When LiO2 (Fm-3m) is measured, the volume is 8.59 Å³/atom (diffraction). Calculations on lithium superoxide (space group P4_2/mnm) with DFT (LDA) yield a volume of 9 Å^3/atom.